crystal & symmetry & system & method & result & observed \\
\hline
Al3MnTi4 & P4/mmm & - & r2SCAN & volume 16 Å³ per atom & - \\
H4Hf3O4 & Pmmn & - & r2SCAN & density 10.17 g/cm³; energy above competing phases 82 meV/atom; cohesive energy 5.78 eV/atom & - \\
AgBi3Sn2 & P-3m1 & - & r2SCAN+rVV10 & density 8.55 g/cm³; energy above competing phases 60 meV/atom; cohesive energy 2.90 eV/atom; states at Fermi level 0.18 per eV per atom & - \\
Al4Ge5Pt & R-3m & - & r2SCAN & formation energy -0.3 eV per atom & - \\
C3CaFe4 & P4/mmm & - & r2SCAN & density 5.54 g/cm³; energy above competing phases 305 meV/atom; cohesive energy 5.23 eV/atom; states at Fermi level 0.37 per eV per atom & - \\
Ir2O7Sn & P2_1/c & - & r2SCAN+rVV10 & largest atomic moment 0.29 μB; magnetisation 0.00 T; size of the spin polarisation at Fermi level 0.00 %; lead of parallel spins over the best other order -17 meV per magnetic atom & - \\
B1 PbS & - & (100) surface & r2SCAN+rVV10 & surface energy 0.4 J/m² & - \\
Ga2LaP3 & Pm & spin-paired calculation & r2SCAN+rVV10 & density 4.55 g/cm³; cohesive energy 4.38 eV/atom; states at Fermi level 0.063 per eV per atom & - \\
BiSb2Se5 & C2/m & - & r2SCAN+rVV10 & formation energy -0.3 eV per atom & - \\
La2O6PdSi & Pnma & - & r2SCAN & density 5.88 g/cm³; energy above competing phases 150 meV/atom; cohesive energy 6.22 eV/atom & - \\
Cr2IrSe5 & P2_1/m & - & r2SCAN+rVV10 & volume 20 Å³ per atom & - \\
Tl2YAuS3 & C2/c & - & r2SCAN+rVV10 & formation energy -1.1 eV per atom & - \\
Bi2CdGa2Se & P6_3mc & - & r2SCAN+rVV10 & bulk modulus 47 GPa & - \\
Cu2O5Ru & P2/m & - & HSE06 & volume 10 Å³ per atom & - \\
Fe2Al2Ge & I4/mmm & (110) surface & r2SCAN & work function 4.2 eV & - \\
C2Ta2Zr & Cm & spin-paired calculation & r2SCAN & volume 14 Å³ per atom & - \\
LaO6Sc3 & Pcca & spin-paired calculation & r2SCAN+rVV10 & volume 13 Å³ per atom & - \\
NbO4Os & P-42_1m & - & r2SCAN & theoretical band gap 0.0 eV & - \\
ClO3TeY3 & R3m & - & r2SCAN & formation energy -3.3 eV per atom & - \\
CsTe2Ti & R-3m & (11-23) surface & r2SCAN & ionization potential 2.6 eV & - \\
NiTe2Ti & P3m1 & - & r2SCAN+rVV10 & theoretical least direct gap 0.71 eV & - \\
YPd3Bi3 & P4/nmm & - & r2SCAN+rVV10 & formation energy -0.4 eV per atom & - \\
AuGaSiF6 & P3 & - & r2SCAN & formation energy -2.7 eV per atom & - \\
AuPdV & Ama2 & - & r2SCAN & density 12.58 g/cm³; cohesive energy 4.33 eV/atom; states at Fermi level 0.23 per eV per atom & - \\
Ni3PdSb3 & P-3m1 & - & r2SCAN+rVV10 & largest atomic moment 0.73 μB; size of the spin polarisation at Fermi level 12 % & - \\
La2MgPtSe5 & Pmc21 & - & r2SCAN+rVV10 & density 6.57 g/cm³; energy above competing phases 110 meV/atom; cohesive energy 4.93 eV/atom & - \\
Al14CuNi18Zr6 & Pm-3 & - & r2SCAN & density 6.49 g/cm³; energy above competing phases 72 meV/atom; cohesive energy 4.99 eV/atom; states at Fermi level 0.54 per eV per atom & - \\
CoFeTi4 & F-43m & - & r2SCAN & largest atomic moment 2.19 μB; magnetisation 0.03 T; size of the spin polarisation at Fermi level 3 %; lead of parallel spins over the best other order 13 meV per magnetic atom & - \\
alabandite (MnS) & - & - & r2SCAN+rVV10 & largest atomic moment 4.28 μB; magnetisation 0.00 T; lead of parallel spins over the best other order -122.6 meV per magnetic atom & ordered moment 5 μB (α, for Mn, low temperature, neutron diffraction) \\
O3PRb & P2_12_12_1 & - & r2SCAN & volume 17 Å³ per atom & O3PRb (P21/c): volume 16.50 Å³/atom (diffraction) \\
CoIn2Te4 & Cm & - & r2SCAN & density 5.63 g/cm³; energy above competing phases 56 meV/atom; cohesive energy 2.96 eV/atom & - \\
F10NiSc2 & C2/m & - & r2SCAN & volume 14 Å³ per atom & - \\